## Sc3Te2Se in P-3m1
LDA results
remark: without LO-TO splitting
ω_max(Γ): 258 cm⁻¹

## kesterite-type copper zinc germanium sulfide, +3% biaxial strain in (100), no Poisson relaxation
HSE06 results
remark: without LO-TO splitting
ω_max(Γ): 356 cm⁻¹

## Rb3AgI2 in Immm
HSE03 results
remark: without LO-TO splitting
ω_max(Γ): 70 cm⁻¹

## silver hexafluoroantimonate (AgSbF6) in R-3, at p = 3 GPa
HISS results
remark: without LO-TO splitting
ω_max(Γ): 680 cm⁻¹

## yttrium orthovanadate (YVO4) in I41/amd
MACE-MPA-0+D3(BJ) (machine-learned potential) results
remark: without LO-TO splitting
ω_max(Γ): 881 cm⁻¹
measured: highest zone-centre phonon 891 cm⁻¹ (powder, FT-Raman)

## Ruddlesden–Popper Sr3Ti2O7 in I4/mmm, +0.8% (001) biaxial strain
PBEsol results
remark: without LO-TO splitting
ω_max(Γ): 691 cm⁻¹

## KCa2TaO5 in Immm
r2SCAN+D3(BJ)-ATM results
remark: without LO-TO splitting
ω_max(Γ): 750 cm⁻¹

## Lu2O2Te in P-3m1, -0.5% (10-10) biaxial strain
r2SCAN results
remark: without LO-TO splitting
ω_max(Γ): 483 cm⁻¹

## Pb5SSe3Te in I4mm
HSE06 results
remark: without LO-TO splitting
ω_max(Γ): 204 cm⁻¹

## ZnInAlS4 in I-4
PET-OMat-S (machine-learned potential) results
remark: without LO-TO splitting
ω_max(Γ): 430 cm⁻¹

## Li3TaSe2Te2 in Cmm2
HSE06 results
remark: without LO-TO splitting
ω_max(Γ): 374 cm⁻¹

## pyrochlore Lu2Zr2O7 in Fd-3m
PBEsol results
remark: without LO-TO splitting
ω_max(Γ): 774 cm⁻¹

## La4S2TeSeH4 in C2/m, +1.5% biaxial strain in the (010) plane
r2SCAN results
remark: without LO-TO splitting
ω_max(Γ): 1028 cm⁻¹

## ordered NbOI0.5Br1.5 in P1, uniaxially strained by +3% along [010], zero transverse strain
r2SCAN+D3(BJ) results
remark: without LO-TO splitting
ω_max(Γ): 488 cm⁻¹

## CuAsTe in P-3m1
PET-OMat-S (machine-learned potential) results
remark: without LO-TO splitting
ω_max(Γ): 236 cm⁻¹

## AgHfVO5 in C2/c
r2SCAN results
remark: doubtful: it relaxed to a cell whose proportions differ from the given one's by over 8%; without LO-TO splitting
ω_max(Γ): 926 cm⁻¹

## TaW5 in Cmmm, -2.4% [001] uniaxial strain
EAM (force field) results
remark: without LO-TO splitting
ω_max(Γ): 237 cm⁻¹

## LiHf4InC2 in P-6m2
PBEsol results
remark: without LO-TO splitting
ω_max(Γ): 611 cm⁻¹

## Ga3AlN3Sb in Cm, -1.2% biaxial strain in the (001) plane
r2SCAN results
remark: without LO-TO splitting
ω_max(Γ): 606 cm⁻¹

## ordered ZnSe0.75Te0.25 in R3m
PET-OMat-S (machine-learned potential) results
remark: without LO-TO splitting
ω_max(Γ): 223 cm⁻¹

## La2Pb2S3OCl2 in Pm
PBEsol results
remark: without LO-TO splitting
ω_max(Γ): 429 cm⁻¹

## Ba4BiTe2Br in I4/mmm
PET-OMat-S (machine-learned potential) results
remark: without LO-TO splitting
ω_max(Γ): 96 cm⁻¹

## MoNi2 in Fd-3m
PET-OMat-S (machine-learned potential) results
remark: without LO-TO splitting
ω_max(Γ): 426 cm⁻¹

## Sb2Se2Te in R-3m, +3% shear strain between [11-20] and [0001]
HSE06+D3 results
remark: without LO-TO splitting
ω_max(Γ): 206 cm⁻¹